Relaxed structures from a DFT study of interstitial W in AlSb (F-43m)

They can include metastable forms and reference structures, such as a clean host or a free molecule. Learned potentials proposed many of the starting structures, and made any amorphous part.

A periodic cell (Al64Sb64W), relaxed in r2SCAN+rVV10:
129
Lattice="-12.3163 0 12.3163 0 12.3163 12.3163 -12.3163 12.3163 0" pbc="T T T"
Al -0.009 0.019 0.012
Al -3.073 3.082 0.009
Al -3.072 0.019 3.076
Al -6.162 3.088 3.081
Al -0.007 3.08 3.072
Al -3.084 6.166 3.084
Al -12.316 9.24 3.084
Al -6.17 9.234 3.08
Al -9.239 12.318 3.086
Sb -4.622 4.625 4.621
Sb -7.708 7.695 4.622
Sb -10.777 10.778 4.624
Sb -13.853 13.866 4.625
Al -3.081 3.088 6.16
Al -6.163 6.16 6.162
Al -9.239 9.238 6.164
Al -3.079 9.235 6.166
Al -12.313 12.32 6.16
Al -6.16 12.314 6.167
Sb -7.704 4.614 7.696
Sb -10.781 7.692 7.693
Sb -4.618 7.695 7.705
Sb -13.859 10.773 7.688
Sb -7.694 10.77 7.707
Sb -16.939 13.854 7.69
Sb -10.767 13.858 7.697
Sb -13.848 16.939 7.698
Al -12.317 3.087 9.237
Al -6.161 3.076 9.233
Al -9.237 6.159 9.236
Al -12.32 9.234 9.23
Al -6.15 9.237 9.247
Al -15.402 12.309 9.229
Al -9.232 12.315 9.24
Al -3.079 12.317 9.244
Al -12.314 15.392 9.235
Al -15.391 18.474 9.241
Sb -10.777 4.623 10.777
Sb -13.862 7.694 10.767
Sb -7.69 7.691 10.778
Sb -16.95 10.765 10.765
Sb -10.772 10.766 10.773
Sb -4.609 10.775 10.788
Sb -13.854 13.843 10.771
Sb -20.021 13.856 10.772
Sb -7.689 13.856 10.775
Sb -16.931 16.926 10.776
Sb -10.764 16.934 10.768
Sb -13.849 20.014 10.778
Al -9.234 3.087 12.315
Al -12.314 6.165 12.313
Al -15.404 9.228 12.31
Al -9.228 9.232 12.318
Al -18.486 12.31 12.311
Al -12.316 12.303 12.314
Al -6.152 12.317 12.319
Al -15.395 15.382 12.313
Al -9.232 15.39 12.316
Al -18.467 18.471 12.319
Al -12.312 18.468 12.313
Al -15.385 21.554 12.324
Sb -13.856 4.631 13.857
Sb -16.948 7.696 13.854
Sb -10.767 7.693 13.86
Sb -20.024 10.774 13.856
Sb -13.859 10.764 13.854
Sb -7.688 10.771 13.858
Sb -16.938 13.844 13.853
Sb -10.775 13.843 13.853
Sb -23.087 13.865 13.86
Sb -4.62 13.867 13.858
Sb -20.01 16.938 13.862
Sb -13.854 16.923 13.851
Sb -7.702 16.941 13.852
Sb -16.926 20.011 13.86
Sb -10.782 20.017 13.852
Sb -13.853 23.102 13.864
Al -12.313 9.229 15.398
Al -15.4 12.303 15.395
Al -9.229 12.309 15.398
Al -18.477 15.386 15.395
Al -12.317 15.382 15.392
Al -21.555 18.466 15.412
Al -15.394 18.462 15.397
Al -9.245 18.475 15.394
Al -18.454 21.562 15.404
Sb -13.852 7.695 16.945
Sb -16.942 10.768 16.941
Sb -10.767 10.765 16.943
Sb -13.858 13.843 16.933
Sb -20.016 13.856 16.945
Sb -7.694 13.854 16.937
Sb -23.1 16.93 16.928
Sb -16.942 16.928 16.942
Sb -10.784 16.927 16.931
Sb -20 20.015 16.93
Sb -13.861 20.013 16.933
Sb -16.925 23.108 16.924
Al -12.315 12.309 18.479
Al -21.559 15.413 18.468
Al -15.395 15.387 18.478
Al -9.242 15.389 18.474
Al -24.615 18.469 18.472
Al -18.473 18.476 18.475
Al -12.322 18.471 18.471
Al -21.544 21.543 18.482
Al -15.407 21.564 18.456
Al -18.466 24.621 18.463
Sb -13.855 10.774 20.022
Sb -16.938 13.855 20.022
Sb -10.781 13.854 20.019
Sb -20.005 16.936 20.014
Sb -13.864 16.938 20.014
Sb -23.096 20.018 20.027
W -20.014 20.021 20.013
Sb -16.932 20.017 20.002
Sb -20.019 23.104 20.011
Al -21.547 18.477 21.55
Al -18.488 21.546 21.541
Al -18.461 15.41 21.566
Al -15.414 18.467 21.556
Al -24.621 21.568 21.571
Al -21.568 24.624 21.563
Sb -13.857 13.866 23.094
Sb -16.928 16.933 23.104
Sb -20.026 20.018 23.098
Sb -23.106 23.112 23.107
Al -18.474 18.468 24.618
Al -21.572 21.567 24.622

A periodic cell (Al64Sb64W, charge -1, net moment 1 μB), relaxed in r2SCAN+rVV10:
129
Lattice="-12.3163 0 12.3163 0 12.3163 12.3163 -12.3163 12.3163 0" pbc="T T T"
Al -3.075 0.018 3.078
Al -6.162 3.089 3.078
Al -6.162 9.229 3.068
Al -9.237 12.308 3.077
Sb -4.61 4.622 4.616
Sb -7.699 7.691 4.614
Sb -10.778 10.769 4.618
Sb -13.849 13.863 4.625
Al -6.157 0.008 6.154
Al -9.238 3.084 6.159
Al -6.152 6.16 6.156
Al -9.239 9.227 6.157
Al -12.319 12.307 6.161
Al -6.155 12.3 6.16
Al -15.39 15.403 6.165
Al -9.239 15.389 6.157
Sb -7.697 4.628 7.697
Sb -10.782 7.692 7.699
Sb -4.612 7.696 7.699
Sb -13.866 10.768 7.692
Sb -7.696 10.76 7.7
Sb -10.773 13.841 7.697
Sb -16.932 13.861 7.696
Sb -13.842 16.936 7.7
Al -9.242 0.01 9.239
Al -12.32 3.088 9.233
Al -6.157 3.084 9.236
Al -9.241 6.158 9.243
Al -12.328 9.229 9.235
Al -6.151 9.231 9.244
Al -15.405 12.307 9.236
Al -9.237 12.301 9.24
Al -3.073 12.312 9.239
Al -12.312 15.383 9.239
Al -6.152 15.387 9.244
Al -15.384 18.476 9.24
Sb -10.784 4.622 10.784
Sb -13.869 7.688 10.771
Sb -7.695 7.693 10.782
Sb -16.952 10.757 10.761
Sb -10.777 10.757 10.779
Sb -4.613 10.776 10.781
Sb -13.855 13.84 10.773
Sb -7.695 13.841 10.775
Sb -20.014 13.864 10.776
Sb -16.927 16.935 10.78
Sb -10.759 16.927 10.761
Sb -13.843 20.015 10.781
Al -12.317 0.017 12.322
Al -15.392 3.085 12.32
Al -9.232 3.087 12.319
Al -12.318 6.171 12.319
Al -15.403 9.234 12.309
Al -9.231 9.231 12.328
Al -18.48 12.308 12.306
Al -12.317 12.302 12.318
Al -6.156 12.312 12.323
Al -15.395 15.38 12.316
Al -9.237 15.383 12.314
Al -18.468 18.474 12.324
Al -12.309 18.457 12.31
Al -15.388 21.551 12.32
Sb -16.94 7.687 13.844
Sb -20.02 10.77 13.848
Sb -7.701 16.935 13.847
Sb -10.783 20.014 13.849
Sb -13.854 4.628 13.858
Sb -10.769 7.69 13.867
Sb -13.856 10.759 13.855
Sb -7.689 10.771 13.864
Sb -16.94 13.841 13.854
Sb -10.773 13.84 13.855
Sb -23.086 13.865 13.861
Sb -4.621 13.866 13.855
Sb -20.011 16.937 13.864
Sb -13.855 16.922 13.855
Sb -16.927 20.014 13.863
Sb -13.855 23.104 13.857
Al -12.315 3.086 15.397
Al -15.392 6.17 15.396
Al -12.308 9.235 15.401
Al -15.395 12.303 15.393
Al -9.233 12.309 15.403
Al -18.477 15.382 15.397
Al -12.315 15.379 15.395
Al -21.549 18.471 15.413
Al -15.401 18.456 15.401
Al -9.242 18.473 15.387
Al -12.322 21.55 15.393
Al -18.459 21.56 15.409
Sb -13.842 7.692 16.942
Sb -16.933 10.758 16.933
Sb -10.76 10.761 16.947
Sb -20.015 13.84 16.94
Sb -13.856 13.841 16.937
Sb -7.697 13.865 16.933
Sb -23.087 16.929 16.939
Sb -16.952 16.926 16.948
Sb -10.783 16.934 16.93
Sb -20.001 20.016 16.924
Sb -13.865 20.014 16.931
Sb -16.932 23.114 16.931
Al -15.382 9.233 18.48
Al -12.306 12.31 18.476
Al -15.398 15.384 18.473
Al -24.61 18.471 18.479
Al -18.492 18.477 18.49
Al -12.325 18.474 18.471
Al -21.53 21.541 18.496
Al -15.414 21.559 18.462
Sb -13.844 10.775 20.021
Sb -16.935 13.843 20.016
Sb -10.781 13.865 20.015
Sb -20.01 16.908 20.017
Sb -13.866 16.936 20.011
Sb -23.101 20.018 20.027
W -20.014 20.021 20.014
Sb -16.928 20.014 20.004
Sb -20.016 23.125 20.013
Al -21.536 18.479 21.537
Al -18.502 21.54 21.531
Al -15.416 18.468 21.55
Al -24.616 21.563 21.568
Sb -13.856 13.864 23.092
Sb -16.936 16.928 23.095
Sb -20.027 20.015 23.105
Sb -23.095 23.116 23.098
Al -18.48 18.469 24.615
Al -21.569 21.56 24.62

A periodic cell (Al64Sb64W, charge +1, net moment 1 μB), relaxed in r2SCAN+rVV10 with forces of up to 0.12 eV/Å left:
129
Lattice="-12.3163 0 12.3163 0 12.3163 12.3163 -12.3163 12.3163 0" pbc="T T T"
Al -0.012 0.025 0.013
Al -3.067 3.078 0.013
Al -3.068 0.026 3.07
Al -6.158 3.09 3.082
Al -0.011 3.078 3.069
Al -9.24 6.166 3.082
Al -3.085 6.16 3.085
Al -12.318 9.248 3.078
Al -6.168 9.241 3.083
Al -9.243 12.324 3.084
Sb -4.623 4.628 4.624
Sb -7.704 7.705 4.623
Sb -10.777 10.783 4.619
Sb -13.855 13.87 4.625
Al -6.135 0.011 6.137
Al -0.002 6.148 6.144
Al -9.236 3.088 6.159
Al -3.082 3.09 6.16
Al -12.308 6.164 6.154
Al -6.161 6.167 6.162
Al -9.235 9.249 6.16
Al -3.085 9.242 6.168
Al -12.311 12.325 6.153
Sb -7.699 4.627 7.698
Sb -10.771 7.705 7.693
Sb -4.623 7.705 7.704
Sb -13.856 10.774 7.686
Sb -7.697 10.791 7.7
Sb -16.937 13.864 7.702
Sb -10.764 13.872 7.692
Sb -13.858 16.947 7.704
Al -12.313 3.089 9.237
Al -6.162 3.087 9.237
Al -9.234 6.166 9.236
Al -3.088 6.164 9.243
Al -12.311 9.241 9.229
Al -6.158 9.249 9.239
Al -15.406 12.301 9.224
Al -9.234 12.326 9.236
Al -3.083 12.325 9.244
Al -12.339 15.373 9.224
Al -9.262 0.009 9.259
Al -15.396 6.148 9.252
Al -9.315 18.476 9.31
Al -12.313 21.57 9.272
Sb -10.772 4.627 10.773
Sb -13.851 7.703 10.768
Sb -7.692 7.706 10.775
Sb -16.947 10.751 10.766
Sb -10.77 10.781 10.772
Sb -4.617 10.785 10.779
Sb -13.868 13.835 10.775
Sb -20.015 13.862 10.775
Sb -7.69 13.873 10.765
Sb -16.938 16.936 10.784
Sb -10.803 16.882 10.803
Sb -13.859 20.014 10.784
Al -9.237 3.09 12.316
Al -18.459 6.149 12.314
Al -12.31 6.16 12.312
Al -6.156 6.168 12.316
Al -15.396 9.224 12.316
Al -9.228 9.242 12.314
Al -3.076 9.249 12.32
Al -18.489 12.302 12.305
Al -12.316 12.306 12.315
Al -6.151 12.326 12.313
Al -15.402 15.384 12.311
Al -9.224 15.374 12.339
Al -12.327 18.472 12.324
Al -9.273 21.571 12.311
Sb -16.938 13.836 13.844
Sb -13.855 4.635 13.857
Sb -16.944 7.704 13.86
Sb -10.768 7.705 13.853
Sb -20.027 10.773 13.854
Sb -13.857 10.767 13.855
Sb -7.684 10.774 13.859
Sb -10.776 13.835 13.866
Sb -23.088 13.87 13.858
Sb -4.623 13.871 13.857
Sb -20.011 16.949 13.859
Sb -13.856 16.912 13.853
Sb -7.7 16.948 13.855
Sb -16.925 20.015 13.858
Sb -10.786 20.014 13.855
Sb -13.856 23.108 13.859
Al -9.253 6.151 15.4
Al -12.318 9.226 15.396
Al -15.397 12.306 15.395
Al -9.223 12.303 15.405
Al -18.488 15.373 15.373
Al -12.313 15.383 15.398
Al -15.382 18.472 15.386
Al -18.439 21.572 15.402
Sb -13.861 7.705 16.944
Sb -16.942 10.781 16.94
Sb -10.765 10.751 16.945
Sb -13.845 13.835 16.935
Sb -20.02 13.872 16.948
Sb -7.7 13.863 16.937
Sb -23.11 16.94 16.921
Sb -16.904 16.88 16.906
Sb -10.779 16.934 16.928
Sb -19.987 20.002 16.934
Sb -13.853 20.014 16.929
Sb -16.92 23.119 16.923
Al -18.395 18.471 18.398
Al -15.399 21.571 18.441
Al -18.477 12.325 18.478
Al -12.307 12.302 18.486
Al -21.564 15.439 18.464
Al -15.37 15.373 18.488
Al -21.54 21.55 18.493
Sb -13.854 10.774 20.026
Sb -16.946 13.872 20.02
Sb -10.776 13.863 20.01
Sb -13.854 16.948 20.01
Sb -20.012 17.025 20.013
Sb -23.101 20.002 20.037
W -20.014 20.015 20.014
Sb -16.931 20.002 19.988
Sb -20.015 23.129 20.013
Al -18.49 21.551 21.538
Al -18.463 15.438 21.563
Sb -13.856 13.871 23.089
Sb -16.919 16.939 23.109
Sb -20.041 20.003 23.097
Sb -23.11 23.118 23.108

A periodic cell (Al27Sb27W, charge +3, net moment 3 μB), relaxed in HSE06:
55
Lattice="9.2372 0 -9.2372 0 9.2372 -9.2372 9.2372 9.2372 0" pbc="T T T"
Sb 10.772 10.752 -16.941
Sb 13.87 13.835 -16.891
Sb 16.95 16.933 -16.928
Al 6.203 9.236 -15.415
Al 9.243 12.269 -15.42
Sb 10.798 7.677 -13.841
Sb 7.701 10.78 -13.837
Sb 13.866 10.796 -13.847
Sb 10.822 13.837 -13.843
W 13.866 13.828 -13.848
Sb 16.913 13.837 -13.849
Sb 13.867 16.9 -13.846
Al 9.248 9.225 -12.354
Al 3.058 9.236 -12.275
Al 9.244 15.417 -12.273
Al 6.243 6.23 -12.231
Al 12.246 12.228 -12.224
Sb 10.797 4.611 -10.777
Sb 13.866 7.677 -10.775
Sb 4.635 10.779 -10.776
Sb 16.96 10.751 -10.753
Sb 7.703 13.842 -10.773
Sb 13.863 13.835 -10.799
Sb 10.783 16.933 -10.763
Sb 7.763 7.738 -10.71
Sb 10.739 10.711 -10.716
Al 6.206 3.03 -9.221
Al 9.249 6.092 -9.226
Al 3.056 6.178 -9.224
Al 6.118 9.225 -9.227
Al 12.378 9.224 -9.225
Al 3.054 12.268 -9.233
Al 9.249 12.347 -9.225
Al 6.204 15.416 -9.229
Al 9.247 18.447 -9.228
Sb 7.699 4.611 -7.677
Sb 4.63 7.676 -7.677
Sb 10.735 7.734 -7.742
Sb 7.757 10.71 -7.737
Sb 13.863 10.778 -7.678
Sb 10.796 13.843 -7.678
Al 0.015 6.18 -6.181
Al 12.256 6.232 -6.22
Al 3.051 9.22 -6.186
Al 6.253 12.229 -6.227
Al 3.101 3.08 -6.137
Al 6.159 6.137 -6.138
Al 9.251 9.224 -6.1
Sb 4.629 4.612 -4.609
Sb 7.699 7.678 -4.613
Sb 10.795 10.779 -4.614
Al 6.159 3.083 -3.078
Al 3.101 6.137 -3.077
Al 0.016 3.031 -3.033
Al 6.207 9.219 -3.032

A periodic cell (Al27Sb27W, charge +2, net moment 2 μB), relaxed in HSE06:
55
Lattice="9.2372 0 -9.2372 0 9.2372 -9.2372 9.2372 9.2372 0" pbc="T T T"
Al 12.298 12.294 -18.464
Al 15.419 15.418 -18.459
Sb 10.768 10.769 -16.944
Sb 13.871 13.835 -16.881
Sb 16.942 16.949 -16.937
Al 12.296 9.248 -15.415
Al 9.247 12.294 -15.414
Sb 10.788 7.693 -13.857
Sb 13.854 10.837 -13.857
Sb 16.93 13.834 -13.876
W 13.855 13.866 -13.858
Sb 13.846 16.987 -13.863
Sb 7.698 10.796 -13.848
Sb 10.828 13.836 -13.843
Al 9.213 9.208 -12.354
Al 6.148 6.194 -12.336
Al 15.418 9.249 -12.297
Al 9.251 15.418 -12.294
Al 12.247 12.245 -12.221
Sb 10.791 4.618 -10.784
Sb 7.697 7.681 -10.774
Sb 13.862 7.692 -10.782
Sb 4.624 10.796 -10.777
Sb 16.945 10.771 -10.768
Sb 13.833 13.832 -10.792
Sb 7.698 13.861 -10.776
Sb 10.773 16.95 -10.771
Sb 10.722 10.704 -10.739
Al 9.225 6.112 -9.251
Al 6.119 9.211 -9.26
Al 6.183 3.052 -9.236
Al 12.351 9.222 -9.227
Al 9.237 12.336 -9.238
Al 12.29 15.422 -9.24
Al 9.236 18.47 -9.237
Sb 7.735 10.706 -7.752
Sb 7.691 4.618 -7.685
Sb 4.615 7.693 -7.688
Sb 10.741 7.701 -7.737
Sb 13.849 10.79 -7.696
Sb 10.777 13.857 -7.699
Al 6.192 0.026 -6.189
Al 3.084 3.094 -6.155
Al 0.002 6.186 -6.185
Al 12.299 6.252 -6.172
Al 6.262 12.249 -6.218
Al 6.152 6.153 -6.149
Al 9.249 9.221 -6.128
Sb 4.619 4.621 -4.619
Sb 7.694 7.692 -4.616
Sb 10.778 10.791 -4.629
Al 0.005 3.05 -3.054
Al 6.155 3.096 -3.082
Al 3.09 6.153 -3.085
Al 3.044 0.027 -3.046

A periodic cell (Al27Sb27W, charge +1, net moment 1 μB), relaxed in HSE06:
55
Lattice="9.2372 0 -9.2372 0 9.2372 -9.2372 9.2372 9.2372 0" pbc="T T T"
Sb 10.773 10.793 -16.938
Sb 13.897 13.842 -16.932
Sb 16.947 16.962 -16.943
Al 12.308 9.272 -15.402
Al 12.33 15.388 -15.376
Sb 10.786 7.698 -13.867
Sb 13.859 10.873 -13.856
Sb 16.938 13.841 -13.89
W 13.856 13.867 -13.856
Sb 13.855 16.968 -13.857
Sb 7.698 10.784 -13.849
Sb 10.772 13.845 -13.822
Al 9.215 9.203 -12.341
Al 15.407 9.271 -12.308
Al 9.24 15.415 -12.279
Al 15.375 15.383 -12.338
Al 12.228 12.306 -12.233
Sb 10.785 4.625 -10.785
Sb 7.683 7.662 -10.79
Sb 13.871 7.698 -10.785
Sb 10.75 10.7 -10.751
Sb 4.623 10.785 -10.777
Sb 16.941 10.792 -10.771
Sb 7.706 13.846 -10.769
Sb 13.82 13.842 -10.774
Sb 10.766 16.962 -10.766
Al 6.132 9.203 -9.26
Al 9.238 0.023 -9.235
Al 6.169 3.071 -9.235
Al 12.307 3.073 -9.236
Al 9.235 6.136 -9.241
Al 12.342 9.203 -9.218
Al 9.24 12.299 -9.24
Al 6.198 15.414 -9.232
Al 12.278 15.413 -9.24
Sb 7.69 4.625 -7.69
Sb 4.605 7.698 -7.69
Sb 10.788 7.658 -7.692
Sb 7.728 10.698 -7.731
Sb 13.849 10.783 -7.699
Sb 10.769 13.845 -7.705
Al 6.179 0.013 -6.178
Al 3.081 3.086 -6.157
Al 9.235 3.07 -6.169
Al 6.152 6.161 -6.152
Al 6.252 12.299 -6.244
Al 9.236 15.412 -6.193
Al 9.26 9.201 -6.138
Sb 4.619 4.622 -4.619
Sb 7.691 7.698 -4.608
Sb 10.775 10.782 -4.628
Al 3.057 0.013 -3.06
Al 0.003 3.069 -3.069
Al 6.157 3.087 -3.08
Al 3.087 6.161 -3.085

A periodic cell (Al27Sb27W), relaxed in HSE06:
55
Lattice="9.2372 0 -9.2372 0 9.2372 -9.2372 9.2372 9.2372 0" pbc="T T T"
Al 12.318 12.31 -18.464
Sb 10.779 10.784 -16.932
Sb 13.876 13.864 -16.937
Sb 16.945 16.954 -16.942
Al 12.309 9.245 -15.401
Al 9.251 12.313 -15.393
Al 12.333 15.383 -15.383
Al 15.403 18.468 -15.405
Sb 10.778 7.692 -13.863
Sb 7.698 10.778 -13.858
Sb 13.864 10.774 -13.854
W 13.857 13.872 -13.853
Sb 16.934 13.862 -13.872
Sb 13.853 16.947 -13.858
Sb 10.778 13.869 -13.837
Al 9.231 9.222 -12.326
Al 15.409 9.245 -12.302
Al 6.16 12.315 -12.316
Al 12.313 12.307 -12.31
Al 18.462 12.308 -12.318
Al 9.251 15.407 -12.296
Al 15.372 15.38 -12.336
Sb 10.779 4.612 -10.781
Sb 7.683 7.676 -10.793
Sb 13.865 7.693 -10.777
Sb 4.618 10.777 -10.778
Sb 10.778 10.762 -10.783
Sb 16.939 10.781 -10.771
Sb 7.702 13.858 -10.775
Sb 13.839 13.865 -10.771
Sb 10.769 16.956 -10.767
Al 9.241 0.015 -9.233
Al 9.234 6.146 -9.241
Al 6.151 9.223 -9.246
Al 12.323 9.224 -9.234
Al 9.24 12.312 -9.242
Al 15.395 12.309 -9.246
Al 6.181 15.405 -9.225
Al 12.295 15.406 -9.246
Sb 7.695 4.613 -7.694
Sb 4.612 7.694 -7.697
Sb 10.785 7.677 -7.691
Sb 7.698 10.762 -7.703
Sb 13.854 10.777 -7.699
Sb 10.772 13.856 -7.701
Al 6.157 6.156 -6.156
Al 9.242 9.224 -6.154
Al 6.167 12.302 -6.166
Al 12.315 12.316 -6.159
Al 9.225 15.402 -6.177
Sb 4.619 4.616 -4.619
Sb 7.699 7.695 -4.611
Sb 10.774 10.777 -4.621
Al 3.081 6.154 -3.079
Al 12.305 9.232 -3.073

A periodic cell (Al27Sb27W, charge -1, net moment 1 μB), relaxed in HSE06:
55
Lattice="9.2372 0 -9.2372 0 9.2372 -9.2372 9.2372 9.2372 0" pbc="T T T"
Al 12.328 12.319 -18.454
Sb 10.793 10.778 -16.919
Sb 13.887 13.866 -16.939
Sb 16.943 16.962 -16.939
Al 9.265 12.322 -15.382
Al 15.368 12.285 -15.383
Al 12.351 15.387 -15.369
Al 18.456 15.396 -15.411
Sb 10.761 7.691 -13.859
Sb 13.863 10.744 -13.852
Sb 7.707 10.785 -13.857
W 13.856 13.879 -13.855
Sb 16.927 13.856 -13.888
Sb 13.854 16.98 -13.858
Sb 10.787 13.866 -13.822
Al 15.355 15.381 -12.35
Al 12.312 6.159 -12.312
Al 9.226 9.224 -12.312
Al 6.163 12.32 -12.313
Al 12.344 12.286 -12.332
Al 18.448 12.317 -12.328
Al 9.257 15.402 -12.299
Sb 10.774 4.604 -10.777
Sb 7.676 7.665 -10.803
Sb 13.856 7.694 -10.763
Sb 4.62 10.783 -10.77
Sb 10.769 10.768 -10.776
Sb 16.926 10.775 -10.784
Sb 7.71 13.862 -10.771
Sb 13.827 13.86 -10.771
Sb 10.773 16.964 -10.768
Al 15.386 12.316 -9.256
Al 9.241 0.026 -9.232
Al 9.235 6.147 -9.24
Al 6.166 9.225 -9.249
Al 12.306 9.227 -9.23
Al 9.239 12.291 -9.239
Al 6.179 15.403 -9.225
Al 12.299 15.401 -9.249
Sb 7.701 4.605 -7.697
Sb 4.619 7.695 -7.71
Sb 10.79 7.67 -7.683
Sb 7.704 10.768 -7.705
Sb 13.852 10.782 -7.706
Sb 10.766 13.86 -7.706
Al 6.16 0.015 -6.163
Al 6.163 6.16 -6.161
Al 3.086 9.217 -6.151
Al 9.246 9.226 -6.168
Al 12.312 12.32 -6.162
Sb 4.619 4.623 -4.619
Sb 7.715 7.692 -4.616
Sb 10.767 10.785 -4.621
Al 3.074 0.015 -3.078
Al 6.159 9.215 -3.079

A periodic cell (Al27Sb27W, charge -2), relaxed in HSE06:
55
Lattice="9.2372 0 -9.2372 0 9.2372 -9.2372 9.2372 9.2372 0" pbc="T T T"
Al 12.342 12.344 -18.465
Al 15.439 15.451 -18.368
Sb 10.787 10.83 -16.923
Sb 13.915 13.827 -16.888
Sb 16.977 16.985 -16.819
Al 12.444 15.458 -15.361
Al 18.037 15.219 -14.953
Sb 10.669 7.722 -13.889
W 7.711 7.99 -13.859
Sb 7.714 10.969 -13.856
Sb 10.843 13.929 -13.858
Sb 13.757 10.665 -13.848
Sb 16.963 13.091 -13.841
Sb 13.997 16.986 -13.82
Al 15.863 15.221 -12.757
Al 12.22 6.201 -12.347
Al 3.196 9.182 -12.29
Al 9.253 9.373 -12.322
Al 12.392 12.383 -12.3
Al 9.275 15.428 -12.294
Sb 7.69 7.729 -10.894
Sb 14.011 14.01 -10.927
Sb 10.758 4.574 -10.81
Sb 13.836 7.657 -10.752
Sb 4.648 10.831 -10.782
Sb 10.803 10.869 -10.768
Sb 16.936 10.661 -10.664
Sb 7.709 13.926 -10.731
Sb 10.831 16.947 -10.74
Al 9.227 6.201 -9.344
Al 6.15 9.169 -9.338
Al 15.389 12.384 -9.306
Al 12.327 9.274 -9.243
Al 9.268 12.382 -9.181
Al 12.326 15.305 -9.242
Al 0.042 9.18 -9.137
Sb 7.711 4.683 -7.75
Sb 7.72 10.668 -7.812
Sb 4.591 7.703 -7.739
Sb 10.822 7.66 -7.729
Sb 13.845 10.877 -7.723
Sb 10.641 14.01 -7.559
Al 6.065 12.012 -6.264
Al 6.167 0.153 -6.165
Al 9.267 3.187 -6.174
Al 6.148 6.187 -6.186
Al 2.992 9.17 -6.181
Al 9.272 9.206 -6.185
Al 12.26 12.384 -6.181
Sb 4.58 4.685 -4.626
Sb 7.71 7.697 -4.622
Sb 10.905 10.659 -4.634
Al 6.156 3.186 -3.069
Al 6.148 9.205 -3.059
Al 9.376 11.99 -2.957

A periodic cell (Al27Sb27W, charge +4), relaxed in HSE06 with forces of up to 0.10 eV/Å left:
55
Lattice="9.2372 0 -9.2372 0 9.2372 -9.2372 9.2372 9.2372 0" pbc="T T T"
Sb 10.755 10.748 -16.949
Sb 13.89 13.805 -16.883
Sb 16.952 16.935 -16.914
Al 12.278 9.241 -15.423
Al 6.22 9.255 -15.408
Al 9.23 12.261 -15.429
W 13.85 13.761 -13.857
Sb 16.979 13.827 -13.865
Sb 10.806 7.688 -13.826
Sb 7.701 10.795 -13.822
Sb 13.861 10.815 -13.849
Sb 10.782 13.826 -13.844
Sb 13.856 16.983 -13.84
Al 9.208 9.204 -12.358
Al 15.397 15.417 -12.355
Al 12.208 12.277 -12.218
Sb 10.81 4.615 -10.771
Sb 13.879 7.677 -10.773
Sb 4.628 10.793 -10.784
Sb 7.701 13.836 -10.776
Sb 13.846 13.806 -10.787
Sb 10.774 16.937 -10.762
Sb 7.71 7.663 -10.747
Sb 10.728 10.652 -10.696
Sb 16.969 10.757 -10.748
Al 6.088 9.205 -9.27
Al 6.212 3.025 -9.22
Al 9.238 6.086 -9.236
Al 3.057 6.189 -9.237
Al 12.415 9.213 -9.193
Al 3.048 12.265 -9.219
Al 9.255 12.374 -9.226
Al 6.214 15.417 -9.213
Al 9.235 18.438 -9.226
Sb 7.761 10.655 -7.77
Sb 7.689 4.615 -7.676
Sb 4.623 7.685 -7.676
Sb 10.761 7.677 -7.733
Sb 13.869 10.787 -7.661
Sb 10.814 13.837 -7.683
Al 0.045 6.197 -6.191
Al 6.32 12.27 -6.203
Al 3.117 3.098 -6.131
Al 6.157 6.154 -6.145
Al 12.327 6.23 -6.124
Al 9.284 9.217 -6.093
Sb 4.633 4.634 -4.606
Sb 7.694 7.691 -4.628
Sb 10.796 10.799 -4.627
Al 6.148 3.098 -3.079
Al 3.104 6.151 -3.067
Al 3.028 0.024 -3.028
Al 0.032 3.029 -3.022
Al 9.233 6.199 -3.038
Al 6.212 9.242 -3.033

A periodic cell (Al27Sb27W, charge +4, net moment 2 μB), relaxed in HSE06:
55
Lattice="9.2372 0 -9.2372 0 9.2372 -9.2372 9.2372 9.2372 0" pbc="T T T"
Sb 10.756 10.758 -16.954
Sb 13.857 13.836 -16.909
Sb 16.943 16.939 -16.939
Al 12.278 9.245 -15.435
Sb 13.856 10.811 -13.857
Sb 10.802 13.84 -13.857
W 13.855 13.799 -13.858
Sb 16.911 13.841 -13.856
Sb 13.855 16.921 -13.857
Sb 10.784 7.692 -13.85
Sb 7.689 10.785 -13.847
Al 9.225 9.241 -12.36
Al 6.216 6.242 -12.256
Al 15.434 9.245 -12.278
Al 12.217 12.256 -12.22
Sb 10.787 4.619 -10.787
Sb 13.855 7.688 -10.783
Sb 4.624 10.783 -10.79
Sb 16.954 10.759 -10.76
Sb 7.693 13.847 -10.784
Sb 13.854 13.836 -10.803
Sb 10.77 16.94 -10.772
Sb 7.743 7.729 -10.727
Sb 10.725 10.703 -10.723
Al 6.197 3.04 -9.228
Al 9.236 6.115 -9.238
Al 3.043 6.194 -9.235
Al 6.108 9.242 -9.249
Al 12.366 9.241 -9.226
Al 9.239 12.367 -9.238
Al 9.236 18.457 -9.238
Sb 7.749 10.704 -7.754
Sb 7.686 4.619 -7.689
Sb 4.62 7.689 -7.692
Sb 10.732 7.725 -7.748
Sb 13.85 10.783 -7.685
Sb 10.784 13.846 -7.691
Al 6.262 12.257 -6.252
Al 6.195 0.013 -6.19
Al 9.227 3.043 -6.197
Al 0.008 6.197 -6.193
Al 6.152 6.169 -6.152
Al 12.26 6.242 -6.218
Al 3.091 3.099 -6.149
Al 9.251 9.241 -6.118
Sb 4.62 4.623 -4.618
Sb 7.692 7.692 -4.625
Sb 10.786 10.784 -4.628
Al 6.149 3.1 -3.087
Al 3.087 6.169 -3.085
Al 3.043 0.013 -3.048
Al 0.01 3.042 -3.042
Al 9.232 6.197 -3.045
Al 3.039 3.04 -0.009
Al 6.196 6.194 -0.002
